Compound; Symmetry; System; experiment; Functional; Cell volume per atom [A^3/atom]
MgHg2Zn2Se5; I-4m2; -; -; PBEsol; 25.6
PbGe3Si; Imm2; +3% uniaxial strain along [010]; -; HSE06; 25.8
RuPt; P4/mmm; -; -; vdW-DF-cx; 14.3
NbPd2Al3; P4/mmm; -; -; r2SCAN+SOC; 15.0
CaMg2Se3; P-3m1; -; -; MACE-MPA-0+D3(BJ) (machine-learned potential); 21.6
BaRhNiGa2; I-4m2; -; -; r²SCAN; 20.7
SiSH2; Cm; -; -; optB88-vdW; 17.8
PbHfO3; Cm; -; PbHfO3 (Pbam): volume = 14.10 Å³/atom (100 K, diffraction); PBEsol; 14.1
Rh7In; Fm-3m; -; -; HSEsol; 13.8
2H-SnS2; P-3m1; -4.5% biaxial strain in the (0001) plane; -; LDA; 20.6
BeHgS2; Pmc2_1; -; -; r²SCAN; 19.4
BeHgZnS3; Imm2; -; -; PET-OMAD-S (machine-learned potential); 19.1
In2GaAs3; P3m1; -; -; MACE-MPA-0 (machine-learned potential); 27.8
In3Ga5P2As6; R3m; at 1 GPa; -; r2SCANh+SOC; 23.7
FeCu4S4; I-42m; under 4.5 GPa; -; PET-OMat-S (machine-learned potential); 15.9
palmierite-type Sr3V2O8; -; biaxially strained by +1.5% in the (10-10) plane; unstrained Sr3V2O8 (R-3m): volume = 14.10 Å³/atom (diffraction); r2SCAN+SOC; 14.3
CdZn4S3Te2; R3m; under 2 GPa; -; HSE12s; 23.8
YAlOSe2; P4/nmm; -; -; AM05; 18.8
K3NaN4Br2; Cm; -; -; r²SCAN; 23.6
FeCu3; P4/mmm; -; -; r²SCAN; 11.8
Pb3Sn3Se4S2; P1; -; -; LDA; 26.9
In3GaSe2S2; R3m; biaxially strained by +1% in the (0001) plane; -; r2SCAN+D3(BJ); 27.0
Zr2HfC3; Immm; -; -; MS-B86bl; 12.9
Rb2Ca2SbBi; P4mm; [100] axis strained uniaxially by -3%; -; LDA; 37.9